DFT results

## MgGe₂S₂Se (Immm)
DFT-PBEsol results
cell volume per atom: 19.6 Å3/atom

## Ni₅AuSn₆ (R3̄)
SevenNet-l3i5 (machine-learned potential) results
lowest optical phonon frequency at Γ (imaginary shown as negative): 52.48 cm^-1

## silicon(IV) oxide (SiO₂) (P1)
DFT-PBEsol results
calculated energy band gap: 5.76 eV
experiment: SiO2 (amorphous, fused silica): band gap = 9.0 eV (298 K)

## In4TeN3 (Pm-3m)
DFT-HSE06 results
remark: doubtful: it includes the strain energy of another functional's geometry
ΔE_mix vs. Fm3̄m InTe and Fm3̄m InN: 866.9 meV atom⁻¹

## ScZrInGa (P4mm)
DFT-PBEsol results
cell volume per atom: 19.7 Å3/atom

## alpha-GeTe (R3m)
DFT (LDA) results
calculated energy band gap: 0.49 eV
experiment: optical gap = 0.5 eV

## Sr₃CaCu₂ (P4/mmm)
DFT-HSE06 results
cell volume per atom: 35.2 Å3/atom

## AgAlS2 (P3m1)
r2SCAN+D4 results
calculated E_g (direct): 2.384 eV
experiment: AgAlS2 (I-42d): band gap = 3.13 eV (single crystal, room-temperature gap)

## Sr₄MgSe₅ (R3̄m)
DFT-HSE06 results
calculated E_g (direct): 3.296 eV
reciprocal of the direction-averaged inverse hole effective mass: 0.501 m0

## Be₂Zn₃Se₄Te (R3m), ε_biax = -2% in the (112̄0) plane
DFT-HSE06 results
lowest optical phonon frequency at Γ (imaginary shown as negative): 40.06 cm^-1

## GaAlP₂ (P3m1), +2% uniaxial strain parallel to [112̄0]
DFT-PBEsol results
total energy per atom referenced to zero strain: 3.177 meV atom⁻¹
axial stress under uniaxial loading (tensile positive): 2.505 GPa

## BSi2P (I-42d), at 8 GPa
DFT-HSE06 results
relative volume change: -5.434 %

## Ag₄ICl₃ (Pm3̄m)
DFT-PBEsol results
E_form: -0.37 eV/atom

## RbCdP (P4/nmm)
DFT-PBEsol results
average electron effective mass: 0.10 m0

## Ta3Rh5 (Cmmm), -1.6% biaxial strain in the (001) plane
DFT-HSE06 results
lowest optical phonon frequency at Γ (imaginary shown as negative): 96.17 cm^-1

## LaCoAs (I4₁md)
HISS results
cell volume per atom: 21.8 Å3/atom

## Cu₂AgVTe₄ (P4̄2m)
TM results
average electron effective mass: 2.38 m0

## Ta2WMoC4 (P3m1)
DFT-PBEsol results
lowest optical phonon frequency at Γ (imaginary shown as negative): 86.27 cm^-1

## SrAl₂Bi₂ (P6₃/mmc)
PET-OMAD-S (machine-learned potential) results
modulus of rigidity (Hill average): 23.31 GPa
isotropic Young's modulus in the Voigt–Reuss–Hill (VRH) scheme: 58.08 GPa
elastic stiffness coefficient c11: 69.96 GPa
elastic stiffness coefficient c12: 24.70 GPa
elastic stiffness coefficient c13: 24.00 GPa
elastic stiffness coefficient c33: 58.67 GPa

## CaAlSiO4F (C2/c)
DFT-HSE06 results
calculated energy band gap: 7.28 eV

## Zr₂S (P6₃/mmc)
HSEsol results
average DOS within approximately ±0.2 eV of the Fermi level: 0.310 states/eV per atom

## AgCuTl2S4 (I-42m), +3.6% biaxial strain in the (001) plane
PET-MAD-S 1.6 (machine-learned potential) results
total energy per atom referenced to zero strain: 8.932 meV atom⁻¹
average of the two in-plane principal stresses (tension taken as positive): 1.643 GPa

## In₅N₂PAs₂ (R3m), ε_biax = +1.6% in the (0001) plane
DFT-HSE06 results
cell volume per atom: 22.7 Å3/atom

## Sr₂CdPSb (Cmc2₁), at the lattice parameters of Sr₂CdAsSb
DFT-HSE06 results
calculated E_g (direct): 0.951 eV

## BaMg₂AsBi (P3m1)
DFT-PBEsol results
elastic stiffness coefficient c13: 24.32 GPa
elastic stiffness coefficient c33: 73.54 GPa
elastic stiffness coefficient c44: 32.67 GPa
Poisson's ratio (Hill): 0.229
longitudinal sound speed in the polycrystalline material: 3.850 km/s
isotropic aggregate V_S: 2.283 km/s

## 3R-silver gallate, -1.5% uniaxial strain parallel to [11̄00]
DFT-HSE06 results
calculated energy band gap: 2.03 eV
experiment: unstrained AgGaO2 (α, delafossite, R-3m): band gap = 2.38 eV

## Ga2Al3As5 (Imm2)
PET-OMAD-S (machine-learned potential) results
modulus of rigidity (Hill average): 36.59 GPa
isotropic Young's modulus in the Voigt–Reuss–Hill (VRH) scheme: 92.60 GPa
Poisson's ratio (Hill): 0.265
Vickers hardness (empirical model): 5.525 GPa
longitudinal sound speed in the polycrystalline material: 5.147 km/s
isotropic aggregate V_S: 2.908 km/s

## KBeP (P63/mmc)
TPSS results
average electron effective mass: 0.43 m0

## LaCuSb (P6₃/mmc)
DFT-PBEsol results
ρλ perpendicular to the c-axis: 14.15 10⁻¹⁶ Ω m²
c-axis resistivity–mean free path product: 19.05 10⁻¹⁶ Ω m²
Poisson's ratio (Hill): 0.256
longitudinal sound speed in the polycrystalline material: 4.410 km/s
isotropic aggregate V_S: 2.526 km/s
Debye temperature from elastic constants: 290.3 K

## WPt₈ (I4/mmm)
DFT-PBEsol results
average DOS within approximately ±0.2 eV of the Fermi level: 0.898 states/eV per atom
modulus of rigidity (Hill average): 97.73 GPa
isotropic Young's modulus in the Voigt–Reuss–Hill (VRH) scheme: 264.0 GPa
elastic stiffness coefficient c11: 420.8 GPa
elastic stiffness coefficient c12: 210.4 GPa
elastic stiffness coefficient c13: 249.4 GPa

## LaTiIr₂Ga (I4̄m2)
DFT-HSE06 results
calculated energy band gap: 0.00 eV

## Mg3Y2O6 (R3m)
DFT-HSE06 results
calculated energy band gap: 3.70 eV